Calculated properties

In₂NAs in No. 156, +1% (0001) biaxial strain / PBE+D3 / volume: 22.3 Å³/atom
Mg4S2SeTe in Cmmm / GGA-PBE / volume: 21.4 Å³/atom
In₃BP₂As₂ in No. 8 / GGA-PBE / volume: 23.5 Å³/atom
ordered Sn₀.₅Si₀.₂₅Ge₀.₂₅Te₂ in No. 47 / r2SCAN meta-GGA / density: 5.742 g/cm³ / mean distance to the nearest neighbour: 2.806 Å / lattice constant a: 4.258 Å / lattice constant b: 9.516 Å / lattice constant c: 9.700 Å / mean distance from the Te site to its first shell of neighbours: 2.855 Å
zirconium germanate (ZrGeO₄) in No. 115 / GGA-PBE / formation energy: -2.28 eV/atom
MgAl₂ZrO₆ in No. 51, Pmma atomic arrangement with 67% mixed pairs / MACE-MPA-0 (machine-learned potential) / volume: 9.8 Å³/atom
ReSSe in R3m / rev-vdW-DF2 / density of states within about 0.2 eV of the Fermi level: 0.760 states/eV per atom / mean Fermi velocity: 3.200 10⁵ m/s
fluorite-type AuIn₂ / optB88-vdW / bulk modulus: 53 GPa
Sr₂TiSnO₆ in No. 225 / GGA-PBE (remark: doubtful: the result may have an error that comes from the set-up or the analysis) / electron effective mass: 3.06 m_e
Ba₂ZrSnO₆ in No. 123, in the unit cell of Sr₂ZrSnO₆ / vdW-DF-cx / calculated band gap: 3.61 eV [measured: unstrained BaZr0.5Sn0.5O3 (alloy, Pm-3m): band gap 4.2 eV (UV-vis diffuse reflectance at room temperature)]
NaYZr₂O₆ in No. 225 / mBJ / electron effective mass: 0.68 m_e
CsTlSnF6 in P3m1 / GGA-PBEsol (remark: without LO-TO splitting) / highest zone-center phonon: 541 cm-1
A15 vanadium-gallium / GGA-PBE / volume: 13.7 Å³/atom
Mn₇FeNi₈ in No. 69 / PET-OMat-S (machine-learned potential) / shear modulus (Hill average): 42.50 GPa / Young's modulus (Hill average): 117.0 GPa / Poisson's ratio (Hill average): 0.377 / longitudinal speed of sound in a polycrystal: 5.288 km/s / transverse speed of sound in a polycrystal: 2.350 km/s / elastic Debye temperature: 342.3 K
ordered In₀.₅Ga₀.₂₅Al₀.₂₅O in No. 162, -0.5% (0001) biaxial strain / GGA-PBE / calculated band gap: 0.00 eV
SrZn₂N₂ in No. 10, -1.6% [100] uniaxial strain / r2SCAN meta-GGA / density of states within about 0.2 eV of the Fermi level: 0.168 states/eV per atom / energy relative to the unstrained cell: 1.256 meV/atom / uniaxial stress, positive in tension: -1.617 GPa